Computed values

Q: What does DFT (LDA) give for KAs<sub>4</sub>O<sub>6</sub>I [P6/mmm, #191]?
A: The calculated band gap is 2.48 eV.

Task: estimate the PET-OMAD-S (machine-learned potential) result for cubic Laves phase Au<sub>2</sub>Na.
Answer: shear modulus (Hill average) 29.65 GPa, Young's modulus (Hill average) 79.48 GPa, elastic constant C11 110.4 GPa, elastic constant C12 69.22 GPa, elastic constant C44 37.88 GPa and Poisson's ratio (Hill average) 0.340

Task: estimate the DFT (LDA) result for Pt<sub>5</sub>Ca [P6/mmm, #191].
Answer: density of states within about 0.2 eV of the Fermi level 0.577 states/eV per atom

Task: estimate the rSCAN result for Pd [Fm-3m].
Answer: density of states within about 0.2 eV of the Fermi level 2.017 states/eV per atom and mean Fermi velocity 2.991 10⁵ m/s

Task: estimate the PW91 result for alpha-GaLiO<sub>2</sub>.
Answer: calculated smallest direct gap 3.963 eV
As measured, GaLiO2 (orthorhombic, Pna21) has a band gap of 5.6 eV.

Q: What does PBE+D3(BJ) give for HgZnSe<sub>2</sub> [P3m1, #156] (remark: without LO-TO splitting)?
A: The highest zone-center phonon is 209 cm⁻¹.

Task: estimate the GW (G₀W₀@PBE) result for rocksalt AgBr (at 6 GPa).
Answer: calculated smallest direct gap 4.245 eV
As measured, AgBr (phase not stated) at ambient pressure has a smallest direct gap of 4.44 eV (4.2 K, exciton peak plus binding energy, optical absorption).

Task: estimate the DFT (PBEsol) result for NiScSb [F-43m, #216] (cell parameters taken from ScPdSb).
Answer: largest spin moment on one atom 0.000 μB

Q: What does PET-OMAD-S (machine-learned potential) give for Al<sub>2</sub>GaN<sub>3</sub> [I-4m2, #119]?
A: The shear modulus (Hill average) is 109.1 GPa, the Young's modulus (Hill average) is 274.8 GPa, the elastic constant C11 is 368.0 GPa, the elastic constant C12 is 57.17 GPa, the elastic constant C13 is 147.4 GPa and the elastic constant C33 is 272.8 GPa.

Task: estimate the MACE-MPA-0 (machine-learned potential) result for NiMoWTi [F-43m, #216].
Answer: bulk modulus 215 GPa

Q: What does GW (G₀W₀@PBE) give for BN [F-43m, #216] (uniaxially strained by +2.4% along [110])?
A: The calculated band gap is 5.68 eV.
In experiments on unstrained BN (cubic, F-43m), the band gap is 6.1 eV (single crystal, indirect, absorption onset, reflectance and transmittance).

Task: estimate the optB86b-vdW result for Ru2AlSi [P4/mmm] (1 + 1 superlattice).
Answer: resistivity times mean free path, ρλ (in the basal plane) 8.912 10⁻¹⁶ Ω m², resistivity times mean free path, ρλ (along c) 9.913 10⁻¹⁶ Ω m², Poisson's ratio (Hill average) 0.282, longitudinal speed of sound in a polycrystal 6.963 km/s, transverse speed of sound in a polycrystal 3.834 km/s and elastic Debye temperature 542.6 K

Q: What does DFT (PBE) give for calcite-type ZnCO<sub>3</sub>?
A: The hole mass (harmonic mean over directions) is 1.752 m_e.

Q: What does GW (G₀W₀@PBE) give for strontiofluorite (SrF<sub>2</sub>) ((001) biaxial strain, ε = -3.6%)?
A: The calculated smallest direct gap is 10.33 eV.

Task: estimate the PET-OMat-S (machine-learned potential) result for Ba2ZnN2 [I4/mmm].
Answer: volume 23.2 Å³ per atom
Experiment gives it a volume of 22.51 Å³/atom (diffraction).

Q: What does PET-MAD-S 1.6+D3(BJ) (machine-learned potential) give for CdCl2 [R-3m] (at 1.5 GPa)?
A: The volume is 23.4 Å³ per atom.
Experiment gives CdCl2 (R-3m) at ambient pressure a volume of 24.94 Å³/atom (diffraction).

Q: What does DFT (PBEsol) give for yuanjiangite (SnAu) ((11-20) biaxial strain, ε = -1.6%)?
A: The volume is 22.2 Å³ per atom.
Experiment gives unstrained SnAu (P63/mmc) a volume of 22.35 Å³/atom (diffraction).

Task: estimate the rSCAN result for BeZnS2 [P3m1] (-1% uniaxial strain along [0001]).
Answer: electron effective mass 0.47 electron masses

Q: What does DFT (r2SCAN) give for Al<sub>2</sub>CaC<sub>2</sub> [P-3m1, #164]?
A: The density is 3.021 g/cm³, the mean distance to the nearest neighbour is 2.182 Å, the lattice constant a is 3.461 Å, the lattice constant c is 6.256 Å and the mean distance from the Ca site to its 12 nearest neighbours is 2.868 Å.

Q: What does DFT (PBE) give for AlBN2 [P-4m2] (+2% biaxial strain in the (110) plane, other dimensions held)?
A: The electron effective mass is 0.42 electron masses.

Q: What does LAK give for hexagonal diamond Si [P6<sub>3</sub>/mmc, #194] (shear strain of +1.5% between the [1-100] and [11-20] directions)?
A: The energy relative to the unstrained cell is 1.126 meV/atom and the shear stress is 1.178 GPa.

Task: estimate the DFT (r2SCAN) result for hexagonal WC [P-6m2, #187].
Answer: resistivity from phonons at 300 K (in the basal plane) 12.92 μΩ cm, resistivity from phonons at 300 K (along c) 12.65 μΩ cm, electron-phonon coupling constant λ 0.159 and electrons' mean free path at 300 K 25.11 nm
In the lab, WC (P-6m2) shows a resistivity of 19.2 μΩ cm (printed as conductivity) and a resistivity of 19.157 μΩ cm (298 K).

Q: What does DFT (PBEsol) give for Nb<sub>2</sub>Ta [I4/mmm, #139]?
A: The volume is 17.6 Å³ per atom.

Q: What does DFT (PBEsol) give for W<sub>3</sub>ZrN<sub>4</sub> [Pm-3m, #221]?
A: The density is 13.98 g/cm³, the mean distance to the nearest neighbour is 2.181 Å, the lattice constant a is 4.362 Å and the mean distance from the W site to its 6 nearest neighbours is 2.181 Å.

Q: What does DFT (r2SCAN) give for nickeline (NiAs) (ε<sub>biax</sub> = +2% in the (11-20) plane, all other strains zero)?
A: The density of states within about 0.2 eV of the Fermi level is 0.495 states/eV per atom, the mean Fermi velocity is 6.233 10⁵ m/s, the Drude plasma energy (mean over directions) is 6.530 eV and the resistivity times mean free path, ρλ (mean over directions) is 8.539 10⁻¹⁶ Ω m².

Task: estimate the rSCAN result for In3BP4 [P-43m].
Answer: energy of mixing from InP and BP in the F-43m structure 228.0 meV/atom

Task: estimate the DFT (PBEsol) result for AlGaP2 [P-4m2].
Answer: elastic Debye temperature 472.3 K

Task: estimate the Tersoff (force field) result for wurtzite BeO [P63mc] (at 3 GPa).
Answer: volume 7.3 Å³ per atom
Experimentally, BeO (P63mc) at ambient pressure has a volume of 6.90 Å³/atom (diffraction).

Q: What does DFT (PBEsol) give for C [Fd-3m, #227] (uniaxial strain ∥ [001]: +1.6%, transverse dimensions constant)?
A: The mean distance to the nearest neighbour is 1.548 Å, the shortest distance from C to its first shell of neighbours is 1.548 Å and the longest distance from C to its first shell of neighbours is 1.548 Å.

Q: What does DFT (r2SCAN) give for FeVSb [F-43m, #216]?
A: The volume is 15.9 Å³ per atom.

Q: What does DFT (LDA) give for GaBP<sub>2</sub> [P3m1, #156]?
A: The lowest optical phonon at the zone centre (negative if imaginary) is 118.8 cm⁻¹.

Task: estimate the DFT (PBEsol) result for Sn<sub>2</sub>SrSi<sub>2</sub> [P-3m1, #164].
Answer: volume 25.9 Å³ per atom